Calculated properties

PBEsol gives CuInSnTe$_{4}$ in Imma a density of electronic states g(E) within roughly 0.4 eV on either side of the Fermi level of 0.476 states/eV per atom. SCAN+rVV10 predicts that ScZn$_{3}$AlO$_{6}$ in R3m (-2.25% biaxial strain in the (11-20) plane, other dimensions held) has a theoretical VBM–CBM gap of 2.6 eV. r2SCAN gives InBiTe in Pnma (remark: doubtful: it includes the strain energy of another functional's geometry) a formation energy of -0.3 eV atom⁻¹. PBEsol0 predicts that Li3UO4 in P2/c has a highest spin magnetic moment among all atomic sites of 0.841 μ_B. PBEsol gives Hg$_{2}$BeTe$_{3}$ in I4/mmm a theoretical VBM–CBM gap of 0.0 eV. MS-PBEl predicts that BaSrRu$_{2}$O$_{6}$ in Imm2 has a net magnetic moment μ of 0.4 μ_B/atom. r2SCAN+D3(BJ) gives LiO$_{2}$F in P4$_{2}$/ncm a mean atomic volume of 13 Å^3/atom. r2SCAN gives CdHgSSe in P3m1 (-2.4% biaxial strain in the (0001) plane) a min. optical phonon freq. at Γ (imag. as negative) of 23.70 cm^-1. PET-OMat-S (machine-learned potential) predicts that Mg$_{4}$Pt$_{2}$Ag in R-3m has a K$_{0}$ of 80 GPa. TM predicts that MnFeSe$_{2}$ in P-4m2 (-1.5% uniaxial strain along [001]) has a density of electronic states g(E) within roughly 0.2 eV on either side of the Fermi level of 0.495 states/eV per atom, a mean magnitude of the group velocity on the Fermi surface of 3.506 10⁵ m/s, a spin polarisation in the vicinity of the Fermi level of 33.72 % and a highest spin magnetic moment among all atomic sites of 2.183 μ_B. PBEsol gives Ag$_{2}$GeS$_{3}$ in Cc (+3% biaxial strain in the (001) plane) a strain-induced change in total energy of 11.12 meV atom⁻¹ and a mean in-plane stress (negative in compression) of 2.824 GPa. WC gives Sr$_{2}$Cr$_{3}$As$_{2}$O$_{2}$ in I4/mmm (spins ferromagnetic) a density of electronic states g(E) within roughly 0.4 eV on either side of the Fermi level of 0.636 states/eV per atom, a spin polarisation in the vicinity of the Fermi level of 20.56 % and a highest spin magnetic moment among all atomic sites of 3.296 μ_B. In the lab, Sr2Cr3As2O2 (I4/mmm) shows an ordered moment of 3.1 μB (for Cr, 4 K, neutron powder diffraction).